DFT results

We ran HSE06 hybrid DFT on copper antimony diselenide in R3m, No. 160 and found that its calculated energy gap including spin-orbit interaction is 0.00 eV. Experiment gives CuSbSe2 (Pnma) an optical gap of 1.04 eV (taken as an indirect gap, at an unstated temperature, by diffuse reflectance, on a powder).
When C5H6O4Zn in P2/c is calculated with r2SCAN+rVV10, the stiffness coefficient c<sub>46</sub> is 3.8 GPa.
When C<sub>20</sub>H<sub>22</sub>CuO<sub>4</sub> in P-1, No. 2 is calculated with r2SCAN+rVV10, the Cu-site V<sub>zz</sub> is 5.11 ×10²¹ V/m², the electric field gradient asymmetry η at the copper nucleus is 0.94, the magnitude of C<sub>Q</sub>(Cu) is 27.2 MHz and the highest Cu NQR frequency is 15.5 MHz.
When ScRh4ZnAl2 in P4/mmm is calculated with r2SCAN meta-GGA, the interband ε<sub>2</sub> at 0.5 eV is 29, the interband ε<sub>2</sub> at 0.75 eV is 26, the interband ε<sub>2</sub> at 1 eV is 28, the interband ε<sub>2</sub> at 1.25 eV is 27, the interband ε<sub>2</sub> at 1.5 eV is 23 and the interband ε<sub>2</sub> at 2 eV is 18.
When Cs2K2CdAs2 in R-3m is calculated with r2SCAN+rVV10, the m*<sub>DOS</sub> (electrons) is 0.30 m_e, the effective density of states in the conduction band at 300 K is 4e+18 cm⁻³, the E<sub>CB2</sub> − E<sub>CB1</sub> is 1.60 eV, the hole effective mass is 1.6 m_e, the m<sub>h</sub>* (DOS) is 3.5 m_e and the valence band effective density of states N<sub>v</sub> at 300 K is 1.6e+20 cm⁻³.
We ran r2SCAN+U shifted to the HSE06 gap on BaEr<sub>2</sub>CoO<sub>5</sub> in Immm, No. 71 and found that its long-wavelength refractive index is 2.03, its optical permittivity ε<sub>opt</sub> is 4.10, its refractive index at 589 nm is 2.07, its optical birefringence (λ → ∞) is 0.021, its optical anisotropy Δn (589 nm) is 0.026 and its Abbe coefficient is 35.
We ran r2SCAN+rVV10 on Tl2Sc2ZrSe6 in C2/m and found that its Zr-site V<sub>zz</sub> is -0.94 ×10²¹ V/m², its electric field gradient asymmetry η at the zirconium nucleus is 0.59, its magnitude of C<sub>Q</sub>(Zr) is 4.01 MHz and its highest Zr NQR frequency is 1.13 MHz.
We ran r2SCAN meta-GGA on Ti<sub>2</sub>VAl in Cmcm, No. 63 and found that its Ti-site V<sub>zz</sub> is -1.58 ×10²¹ V/m², its electric field gradient asymmetry η at the titanium nucleus is 0.32, its magnitude of C<sub>Q</sub>(Ti) is 9.42 MHz, its highest Ti NQR frequency is 2.00 MHz, its V-site V<sub>zz</sub> is -0.21 ×10²¹ V/m² and its electric field gradient asymmetry η at the vanadium nucleus is 0.44.
When TlLaCu<sub>2</sub>F<sub>8</sub> in I422, No. 97 is calculated with r2SCAN meta-GGA, the average volume per atom is 15.5 Å^3/atom.
We ran r2SCAN+U shifted to the HSE06 gap on Na<sub>3</sub>Mg<sub>2</sub>MoO<sub>6</sub> in C2/m, No. 12 and found that its RI at 589 nm (close to the ab-plane normal) is 1.94, its refractive index at 589 nm for light polarized along b is 2.18 and its refractive index at 589 nm for light polarized at 8° to a is 2.24.
We ran r2SCAN meta-GGA on ZrTaSi<sub>2</sub>As<sub>2</sub> in P4mm, No. 99 and found that its L* is 74, its a* coordinate in CIELAB color space is 0.00, its b* coordinate in CIELAB colour space is -5 and its chroma in the CIE L*a*b* colour space is 5.
When Rb<sub>3</sub>Np<sub>2</sub>O<sub>5</sub>F<sub>2</sub> in Cmmm, No. 65 is calculated with r2SCAN+U, the average Bader volume of Rb is 24.9 Å³, the average Bader volume of Np is 15.8 Å³, the average Bader volume of O is 15.2 Å³ and the average Bader volume of F is 17.6 Å³.
When C11H17N3O3 in Pc is calculated with HSE06 hybrid DFT, the calculated minimum direct energy gap is 4.42 eV and the calculated energy gap including spin-orbit interaction is 4.22 eV.
When MnCoNiAl in F-43m, No. 216 is calculated with r2SCAN meta-GGA, the stiffness coefficient c<sub>11</sub> is 275 GPa, the stiffness coefficient c<sub>12</sub> is 136 GPa and the stiffness coefficient c<sub>44</sub> is 154 GPa.
We ran r2SCAN meta-GGA on Sr<sub>2</sub>Rh<sub>4</sub>ZnSn<sub>3</sub> in P-4m2, No. 115 and found that its modulus of rigidity is 30.3 GPa, its Young's modulus E is 82.6 GPa, its transverse contraction ratio is 0.36, its theoretical density is 7.83 g/cm^3, its bulk modulus B is 99.8 GPa and its elastic anisotropy index Aᵁ is 0.36.
We ran r2SCAN+rVV10 on tin(IV) selenite in R3, No. 146 and found that its NN Se–O separation is 1.70 Å and its NN Sn–O separation is 2.06 Å.